compound & space group & case & theory & remark & result & measured \\
\hline
ClF$_3$Nb$_8$O$_{28}$Ta$_4$(011) slab & Cmmm & - & r2SCAN & - & γ$_{surf}$ 0.86 J/m2 & - \\
LaO$_4$Y & Cm & - & HSE06 with spin-orbit coupling where it matters, at 300 K & - & electron density-of-states effective mass (HSE06) 1.33 m_e & - \\
sulvanite-type Cu3TaSe4 & P-43m & - & DD-r2SCANH with spin-orbit coupling & - & energy by which the lowest direct gap exceeds the band gap with the DD-r2SCANH functional 0.54 eV & - \\
LaNbO$_4$ & P2$_1$/c & - & r2SCAN & - & net magnetic moment μ 0.00 μB/atom & - \\
CrF$_{48}$Ge$_7$Sn$_8$ & Fmmm & - & PBEsol & the magnetic order is undecided & net magnetic moment μ 0.03 μB/atom & - \\
Sr4Nb5O15 & C2/c & neutral O vacancy & r2SCAN & - & vacancy-induced change in total magnetic moment 0.00 μ_B & - \\
BrClLi$_2$ & P4/mmm & - & r2SCAN & - & formation enthalpy -1.89 eV/atom & - \\
Mn$_2$Ta & P6$_3$/mmc & - & r2SCAN & - & formation enthalpy -0.09 eV/atom & formation enthalpy = -43.51 kJ/mol (C14 Laves, MgZn2-type, high-temperature direct synthesis calorimetry) \\